Computed values

r²SCAN run on NbRb2O3 [C2/m] finished: rigidity modulus = 24 GPa, Young's modulus of elasticity = 63 GPa
r²SCAN run on AlMnB [Cmcm] finished: rigidity modulus = 106 GPa, Young's modulus of elasticity = 250 GPa
r²SCAN run on CuFeS2 (copper iron disulfide) [Pmc2_1] finished: rigidity modulus = 27 GPa, Young's modulus of elasticity = 72 GPa [measured: CuFeS2 (tetragonal chalcopyrite, I-42d): shear modulus = 26.94 GPa (ceramic, 300 K, derived from ultrasonic sound velocities), Young's modulus = 69.9 GPa (ceramic, 300 K, derived from ultrasonic sound velocities)]
r²SCAN run on ZrTiSi3Se [Cmcm] finished: rigidity modulus = 66 GPa, Young's modulus of elasticity = 154 GPa